## Ir2PdGa3 (P4/mmm), +4.5% shear strain between [100] and [001]
PBEsol results
remark: without LO-TO splitting
ω_max(Γ): 251 cm-1

## In2CuGa3O6 (C2/m), +3% biaxial strain in the (001) plane, other dimensions held
MACE-MPA-0 (machine-learned potential) results
remark: without LO-TO splitting
ω_max(Γ): 546 cm-1

## Mg4CuGa (I422)
PET-OMat-S (machine-learned potential) results
formation energy: -0.1 eV atom⁻¹

## Na2CuAg3Cl6 (C2), -3.6% biaxial strain in the (100) plane, other dimensions held
PBEsol results
lowest q = 0 optical phonon frequency ν_opt (minus sign if imaginary): 17.38 cm-1

## Cd2Zn2Se3Te (C2)
r2SCAN results
V/N: 27 Å³/atom

## Zr2Ru3GeSi3 (Amm2)
HSE06 results
remark: doubtful: it includes the strain energy of another functional's geometry
formation energy: -0.7 eV atom⁻¹

## Cd2MnO3 (P63mc)
SOGGA results
remark: not the ground state
V/N: 15 Å³/atom

## Pt3RhCu2Al6 (I4mm), -1% biaxial strain in the (001) plane
r2SCAN results
a-axis length: 4.291 Å
unit cell dimension c: 17.81 Å
mass density: 9.893 g/cm^3
average nearest-neighbor distance ⟨d_NN⟩: 2.580 Å
minimum distance from Rh to its nearest neighbors: 2.596 Å
maximum first-shell Rh–neighbour separation r_max: 3.034 Å

## Ga5AlAs6 (P3m1)
r2SCAN results
V/N: 23 Å³/atom

## NbW4 (I4/m)
r2SCAN results
lowest q = 0 optical phonon frequency ν_opt (minus sign if imaginary): 144.3 cm-1

## In5AlAs3Bi3 (P3m1)
r2SCAN results
lowest q = 0 optical phonon frequency ν_opt (minus sign if imaginary): 19.53 cm-1

## GaAl2PSb2 (P3m1)
LDA results
formation energy: -0.2 eV atom⁻¹

## Zr4V3CrGe4 (C2/m)
r²SCAN+rVV10 results
formation energy: -0.7 eV atom⁻¹

## YLuNb2O8 (I-4)
WC results
directional harmonic mean hole mass ⟨1/m_h*⟩⁻¹: 1.853 m_0

## BaAgAuGa2 (Imm2)
PET-OMat-S (machine-learned potential) results
formation energy: -0.4 eV atom⁻¹

## LaFAt2 (R3m)
r²SCAN+rVV10 results
V/N: 33 Å³/atom

## Hg2SnGeAs4 (I-4)
r2SCAN results
remark: metallic, and in good metals electrons carry most of the heat; the lattice part leaves out scattering by electrons, so may be too high
lowest q = 0 optical phonon frequency ν_opt (minus sign if imaginary): 22.35 cm-1
κ_L (⊥ c, 300 K): 1.145 W/(m·K)

## SnS2 (I-42d)
r2SCAN results
static dielectric constant: 8
experiment: SnS2 (P-3m1): static permittivity = 17.8 (in the basal plane)

## Mg4Cd3O7 (I4/mmm)
PBEsol results
Debye temperature from elastic constants: 517.1 K

## In2CS (P-4m2)
PBEsol results
formation energy: 0.2 eV atom⁻¹

## Cs3H2Br (P-3m1)
r²SCAN+rVV10 results
calculated electronic band gap: 3.0 eV

## Al4As3Sb (Pmm2), at a pressure of 6 GPa
r2SCAN results
maximum first-shell Sb–neighbour separation r_max: 2.578 Å
change in cell volume: -7.077 %

## chalcopyrite Ga2PAs (I-42d)
SCAN results
calculated electronic band gap: 1.5 eV
experiment: GaP0.5As0.5 (alloy, F-43m): band gap = 2.05 eV

## CaMg2CdO4 (Cmmm), ε_biax = +3% in the (001) plane
PBEsol results
energy relative to the unstrained structure: 16.96 meV atom⁻¹
⟨σ_∥⟩ (tension positive): 7.539 GPa

## BaPbCl4 (P4/mmm)
optB88-vdW results
V/N: 31 Å³/atom

## Mg2ZnSeTe2 (I-4m2)
PET-MAD-S 1.6 (machine-learned potential) results
lowest q = 0 optical phonon frequency ν_opt (minus sign if imaginary): 56.86 cm-1

## Lu3O4Br (P4/mmm)
PBEsol results
remark: doubtful
directional harmonic mean hole mass ⟨1/m_h*⟩⁻¹: 1.155 m_0

## Cd2SrWO6 (C2/m)
r2SCAN results
remark: doubtful: two programs disagree under PBEsol
lowest q = 0 optical phonon frequency ν_opt (minus sign if imaginary): 33.90 cm-1

## Pb4SnSe2Te3 (R3m)
LDA results
remark: doubtful: the gap is so narrow that the bands may be inverted
directional harmonic mean hole mass ⟨1/m_h*⟩⁻¹: 0.104 m_0

## B2NP (P-4m2)
PET-OMat-S (machine-learned potential) results
V/N: 9 Å³/atom

## Ba3SiSeS3O (R3m)
PBEsol results
formation energy: -1.9 eV atom⁻¹

## MnFe3 (Pm-3m)
MEAM (force field) results
remark: without LO-TO splitting
ω_max(Γ): 218 cm-1